Within PET-MAD-S 1.6+D3(BJ) (machine-learned potential), monoclinic cobalt diphosphide (CoP2) [P21/c, monoclinic] is found to have a volume of 12.8 Å³/atom.

Within GGA-PBE, huebnerite manganese tungstate(001) surface (7.5 Å film) is found to have an ionization energy of 5.15 eV.

Within HSE06@PBE, the (11-20) surface of InGaAlAs3 [P3m1] (4.1 Å film) is found to have an electron affinity of 3.34 eV.

Within GGA-PBE, B2 ruthenium aluminide(110) surface [Pm-3m, cubic] (6.3 Å film) is found to have a surface energy of 2.23 J/m2.

Within PET-OMat-S+D3(BJ) (machine-learned potential), a neutral Ti-on-Sr antisite in cubic SrTiO3 [Pm-3m] (40-atom cell, from the pure elements) is found to have a defect formation energy of 5.07 eV.

Within SevenNet-0+D3(BJ) (machine-learned potential), tetragonal Sn3MgO4 [I4mm, tetragonal] is found to have a volume of 16.9 Å³/atom.

Within r2SCAN meta-GGA, the (10-10) surface of ZrReSi [P-62m] (6.0 Å film) is found to have a work function of 4.01 eV.

rhombohedral HfBaN2(11-20) surface [R3m, rhombohedral] (3.6 Å film) was studied in GGA-PBEsol, where its theoretical band gap equals 1.03 eV. Experimentally, bulk HfBaN2 (P4/nmm) has a band gap of 2.17 eV (polycrystal, optical absorption edge).

Within GGA-PBE, triclinic Al3In2 [P-1, triclinic] (remark: doubtful) is found to have a density of states within about 0.4 eV of the Fermi level of 0.409 states/eV per atom.

monoclinic Al2Ga2GeO8(001) surface [C2/m, monoclinic] (7.6 Å film) was studied in GGA-PBEsol, where its electron affinity equals 5.44 eV.

Within r2SCAN meta-GGA, the (010) surface of In2AlP2As [Cm] (8.2 Å film) is found to have a surface energy of 0.73 J/m2.

rhombohedral InSc3N4(11-20) surface [R-3m, rhombohedral] (4.8 Å film) was studied in GGA-PBEsol, where its work function equals 3.70 eV.